First-principles data

## CoIn<sub>3</sub> in P4<sub>2</sub>/mnm, -0.75% (001) biaxial strain
DFT-PBEsol results
length of lattice vector a: 6.719 Å
unit-cell parameter c: 7.057 Å
density: 8.411 g/cm³
mean nearest-neighbor separation: 2.574 Å
d<sub>min</sub>(Co–first shell): 2.559 Å
longest Co–neighbour distance in the first coordination sphere: 2.845 Å
expt.: unstrained CoIn3 (P42/mnm): a = 6.834, c = 7.092 Å (diffraction)